Computed values

At the MACE-MPA-0 (machine-learned potential) level, tetragonal CaFe2PAs [I4mm, No. 107] shows a C44 of 62.93 GPa, a νH of 0.237, a speed of sound (longitudinal, polycrystalline) of 5.705 km s⁻¹, an aggregate shear-wave velocity VS of 3.349 km s⁻¹ and a θD^el of 444.6 K.

At the PBE+D3(BJ) level, monoclinic WMoS2Se2 [Pm, No. 6] (remark: doubtful) shows a conduction-band effective mass of 0.73 m0.

At the r2SCAN level, SiSn [F-43m] shows a unit-cell edge length a of 6.015 angstrom, a volumetric mass density of 4.481 g/cm³, an avg. NN distance rNN of 2.604 angstrom and a mean Sn–neighbor distance (4 nearest neighbors) of 2.604 angstrom.

According to SevenNet-0 (machine-learned potential), orthorhombic Bi4O4TeSe [Cmmm, No. 65] has a bulk modulus B0 of 70 GPa.

According to PBE, Sn3GeHfSiN8 [Pm] has a conduction-band effective mass of 0.22 m0.

According to PBEsol, neutral S on the Se site in rhombohedral ordered PbS0.5Se0.5 [R-3m, No. 166] (28-atom cell) has a calculated largest eigenvalue gap in the neighborhood of the Fermi level of 0.381 eV and a calculated electronic gap between occupied and empty levels of 0.381 eV. When undoped PbS0.5Se0.5 (alloy, Fm-3m) is measured, the band gap is 0.33 eV (300 K).

According to PET-OMat-S (machine-learned potential), cubic ZrIn3CN3 [Pm-3m, No. 221] has a volume of 13.2 Å^3/atom.

According to LDA, the (001) surface of CdO [Fm-3m] (7.0 Å film) has an average DOS within approximately ±0.2 eV of the Fermi level of 0.068 states/eV per atom.

According to PBE, the orthorhombic TiSi2(0 1 0) surface [Immm, No. 71] (8.5 Å film) has a workfunction of 4.35 eV. Experiment gives TiSi2 (Fddd) a work function of 4 eV (approximate mid-value of reported values).

According to rSCAN, trigonal CuAl3 [P-3m1, No. 164] has an average DOS within approximately ±0.2 eV of the Fermi level of 0.308 states/eV per atom and a mean Fermi velocity ⟨vF⟩ of 10.56 10⁵ m/s.

According to PBEsol, cubic Zr3TiPd4Sn4 [P-43m, No. 215] has a heat of formation of -0.78 eV atom⁻¹.

According to PBEsol, RuCoPt3Al5 [Amm2] has an average DOS within approximately ±0.4 eV of the Fermi level of 0.415 states/eV per atom, a spin polarisation in the vicinity of the Fermi level of 2.98 % and a highest spin magnetic moment among all atomic sites of 0.205 Bohr magnetons.

At the PBE level, a 2D form of hexagonal BN [P-6m2, No. 187] (4 layers) shows a reciprocal of the direction-averaged inverse hole effective mass of 0.916 m0.

According to PBEsol, a neutral O monovacancy in a sheet of MgTiO3 (30-atom cell) (remark: doubtful) has an ionisation energy of 3.15 eV.

According to r2SCAN+rVV10, orthorhombic Ag2Ga2TeSe3 [Fmm2, No. 42] has a calculated electronic gap between occupied and empty levels of 0.157 eV.

At the PET-OMat-S (machine-learned potential) level, the orthorhombic ordered Hf0.5Ti0.5Si2(1 1 0) surface [F222, No. 22] (8.5 Å film) shows an E_surf of 1.94 J/m².

At the HSE06@PBE level, the tetragonal ZrSiO4(1 0 0) surface [I-4m2, No. 119] (5.6 Å film) shows a calculated smallest valence-to-conduction band gap at the same k-point of 5.206 eV.

According to PBE, the trigonal NbMoCN(11-20) surface [P3m1, No. 156] (5.9 Å film) has an average DOS within approximately ±0.2 eV of the Fermi level of 0.409 states/eV per atom.

According to PBEsol, orthorhombic ordered PdGe0.5Si0.5 [Pmn21, No. 31] has an average DOS within approximately ±0.2 eV of the Fermi level of 0.288 states/eV per atom.

At the PBE level, zinc-blende HfC [F-43m] shows a calculated VBM–CBM gap of 0.30 eV.

At the r2SCAN level, substitutional Ge on the As site (site 3 of 3) in trigonal In6NP2As3 [P3m1, No. 156] (11.1% Ge) shows a unit-cell edge length a of 4.130 angstrom, a c-axis length of 20.52 angstrom, an average bond length at the dopant site (4 nearest neighbors) of 2.586 angstrom and a relative change in volume per atom of -0.086 %.

According to SevenNet-0 (machine-learned potential), tetragonal ordered AuBr0.5Cl0.5 [I41md, No. 109] has a heat of formation of -0.25 eV atom⁻¹.

According to LDA, fcc La [Fm-3m] has an average DOS within approximately ±0.4 eV of the Fermi level of 1.754 states/eV per atom.

At the rev-vdW-DF2 level, monoclinic Hf3S4Se2 [C2/m, No. 12] (remark: doubtful: it includes the strain energy of another functional's geometry) shows a heat of formation of -1.68 eV atom⁻¹.